At the GGA-PBEsol level, Ru2Co2PdNi3 (Pmm2) (same cell size and shape as Fe2Co2PdNi3) (remark: doubtful) shows a total magnetic moment per atom of 0.49 μB per atom.
According to GGA-PBEsol, HgAl2S4 (I-4) (on the lattice of HgGa2S4) (remark: doubtful) has an orientationally averaged effective hole mass (harmonic average) of 1.853 m_0.
At the GFN1-xTB (tight binding) level, Bi3SbTe6 (R3m) shows a volume per atom of 30.2 A^3/atom.
According to LAK, TaPtS4 (P2/m) has a near-Fermi-level density of states (DOS, window half-width ≈ 0.2 eV) of 0.564 states/eV per atom.
At the GGA-PBEsol level, CuSeO4 (Cmcm) shows a mass density of 4.795 g cm⁻³, a mean NN distance of 1.712 angstrom, a length of lattice vector a of 5.487 angstrom, a unit cell dimension b of 8.025 angstrom, a lattice parameter c of 6.497 angstrom and a ⟨d⟩ from the Cu site to its 6 NNs of 2.070 angstrom.
According to PBE+D3(BJ), Ba3Ge2 (P43212) has a bulk modulus B_0 of 30 GPa.
According to GGA-PBEsol, 4H-ZnS (-0.75% equibiaxial strain in (0001)) has a strain energy of 1.235 meV/atom and a mean in-plane stress σ_∥ (positive = tensile) of -1.196 GPa.
At the SevenNet-0 (machine-learned potential) level, IrCoSi4 (R-3m) (under 2 GPa) shows a volume per atom of 14.2 A^3/atom.
At the MACE-MPA-0 (machine-learned potential) level, Al6P5As (P3m1) shows a volume per atom of 21.1 A^3/atom.
At the GGA-PBE level, TaVN2 (P-6) (+2% biaxial strain in the (0001) plane, other dimensions held) shows a mean NN distance of 2.023 angstrom, a shortest bond length from V to its first coordination sphere of 1.953 angstrom and a longest V bond length in the first coordination shell of 2.147 angstrom.
According to DFT-LDA, MnNi2O3 (P-3m1) (remark: doubtful: it includes the strain energy of another functional's geometry) has an E_form of -0.92 eV per atom.
According to GGA-PBEsol, a sheet of ordered W0.5Mo0.5O3 (+2.4% uniaxial strain along the shortest lattice vector, other dimensions fixed) has a calculated electronic band gap of 1.08 eV.
According to bond-order (force field), zinc-blende CdSe (F-43m) (+3% uniaxial strain along [001], other dimensions held) has a strain energy of 5.647 meV/atom and a uniaxial stress (+ tensile, − compressive) of 2.123 GPa.
At the GFN1-xTB (tight binding) level, 14H-SiC (-1.6% uniaxial strain parallel to [11-20]) shows a calculated electronic band gap of 2.07 eV. When unstrained SiC (4H polytype, P63mc) is measured, the band gap is 3.26 eV.
At the HSE06 hybrid DFT level, BiFeO3 (R3c) (collinear AFM, moments changing sign from one (0001) plane to the next) shows a calculated electronic band gap of 3.39 eV.
At the r2SCAN meta-GGA level, Na6Ti2VF18 (P-3m1) shows a total magnetic moment per atom of 0.04 μB per atom.